HfNi$_4$P$_2$ (P4$_2$/mnm, tetragonal) by r2SCAN => magnetic moment 0.0 Bohr magnetons per atom
Ti3Sn7O20 (Cmmm) by the study of doping limits (r²SCAN, against HSE06's band edges) => n-type Fermi-level limit below E$_C$ -0.43 eV, p-type Fermi-level pinning energy above the valence-band maximum 1.01 eV
Zn$_2$InSbO$_6$ (R3, rhombohedral) by HSE06 => magnetic moment 0.0 Bohr magnetons per atom
SrTeS3 (#33) by r²SCAN+rVV10 => bulk elastic modulus 32 GPa
Mg$_4$Rh$_7$As$_6$ (Im$\bar{3}$m, cubic) by r2SCAN => shear modulus 70 GPa, modulus of elasticity 182 GPa
YCu8Mn7O16 (P-1) by r²SCAN+U => atomic volume 12 A^3/atom
La$_4$MgMo$_2$O$_{12}$ (P$\bar{1}$, triclinic) by r²SCAN+U => calculated smallest direct band-gap energy E$_g$,dir 1.56 eV
MnIr$_2$ (Cmcm, orthorhombic) by r2SCAN => shear modulus 162 GPa, modulus of elasticity 402 GPa
Tl$_4$Nb$_4$O$_{13}$ (R3m, rhombohedral) by r²SCAN+rVV10 => formation enthalpy -2.2 eV per atom
Ba$_7$Ru$_{16}$VO$_{48}$ (P31m, trigonal) by r2SCAN => shear modulus 33 GPa, modulus of elasticity 88 GPa
Nb$_3$Pt (Fm$\bar{3}$m, cubic) by r2SCAN => magnetic moment 0.0 Bohr magnetons per atom
Ca$_7$Sc$_{16}$VSe$_{32}$ (C2/m, monoclinic) by HSEsol (remark: the magnetic order is undecided) => magnetic moment 0.1 Bohr magnetons per atom
Gd$_2$RuGa$_4$Sn$_2$ (I4/mmm, tetragonal) by r2SCAN => formation enthalpy -0.6 eV per atom
Bi$_3$S$_4$ (R$\bar{3}$m, rhombohedral) by r²SCAN+D4 => formation enthalpy -0.3 eV per atom
ScNbN$_2$ (P6$_3$/mmc, hexagonal) by HSE06 => calculated smallest direct band-gap energy E$_g$,dir 0.43 eV
olivine Cd$_2$GeO$_4$ by r2SCAN => crystal density 6.22 g/cm3, formation energy ΔE$_{cp}$ relative to the most competing phases -34 meV atom⁻¹, atomization energy per atom 4.02 eV per atom [experiment: density 6.4 g/cm³ (olivine, direct density measurement)]
La$_4$Zn$_3$O$_9$ (C2/c, monoclinic) by r2SCAN => shear modulus 28 GPa, modulus of elasticity 73 GPa
SrBi$_2$O(BO$_3$)$_2$ (P6$_3$/m, hexagonal) by r2SCAN => formation enthalpy -2.2 eV per atom
Ta$_2$NbSe$_2$S$_4$ (Cm, monoclinic) by r²SCAN+D4 => crystal density 6.52 g/cm3, formation energy ΔE$_{cp}$ relative to the most competing phases 10 meV atom⁻¹, density of states at the Fermi level 0.20 per eV per atom
Ti$_3$Cr$_2$Ge$_3$ (P6$_3$/mcm, hexagonal), non-spin-polarized by r²SCAN+rVV10 => formation enthalpy -0.5 eV per atom
Hf3Ru3GeAs2 (P-62m) by r2SCAN => shear modulus 93 GPa, modulus of elasticity 243 GPa
ordered InTe$_{0.5}$Se$_{0.5}$ (P$\bar{6}$m2, hexagonal) by r²SCAN+rVV10 => crystal density 5.58 g/cm3, formation energy ΔE$_{cp}$ relative to the most competing phases 19 meV atom⁻¹, atomization energy per atom 3.15 eV per atom
ordered Ga$_{0.5}$Al$_{0.5}$Sb (R3m, rhombohedral) by QSGW => calculated E$_{gap}$ 1.4 eV
RbNpO$_3$ (Pm$\bar{3}$m, cubic) by r2SCAN => formation enthalpy -2.9 eV per atom
Na$_4$PbO$_4$ (P$\bar{1}$, triclinic), (101) face by r²SCAN+rVV10 => IP 4.8 eV
shandite-type Pd$_3$Tl$_2$S$_2$, (0001) face by RPBE => surface energy γ 0.1 J/m^2
Hg$_2$GeSiAs$_4$ (I$\bar{4}$, tetragonal) by r²SCAN+rVV10 => crystal density 6.82 g/cm3, formation energy ΔE$_{cp}$ relative to the most competing phases 47 meV atom⁻¹, atomization energy per atom 2.84 eV per atom, density of states at the Fermi level 0.00 per eV per atom
MgBe$_4$Te$_5$ (I$\bar{4}$m2, tetragonal) by the study of doping limits (r²SCAN+rVV10, against HSE06's band edges) => p-type Fermi-level pinning energy above the valence-band maximum -0.60 eV, n-type Fermi-level limit below E$_C$ 0.878 eV
WRu$_7$ (P$\bar{6}$m2, hexagonal), (0001) face by the study of adsorption in the RPA (on RPBE's orbitals and structures) => RPA energy of atop CO relative to its most stable non-atop site -0.09 eV
C49 TiSi2 (Cmcm) by r2SCAN => formation enthalpy -0.5 eV per atom [experiment: TiSi2 (Fddd): formation enthalpy -0.59 eV per atom (give or take 0.029, by high-temperature calorimetry)]
chalcopyrite CdGeP2 (I-42d) by an optimally tuned hybrid with spin-orbit coupling => calculated E$_{gap}$ 1.6 eV [experiment: band gap 1.72 eV (chalcopyrite, 300 K, direct, undoped)]
Tl$_2$SnCl$_6$ (Fm$\bar{3}$m, cubic), (111) face by DD-RSH-CAM, as a correction to r²SCAN+rVV10 => E$_{vac}$ − E$_{VBM}$ (DD-RSH-CAM) 8.97 eV, depth of the DD-RSH-CAM conduction band minimum below the vacuum level 3.76 eV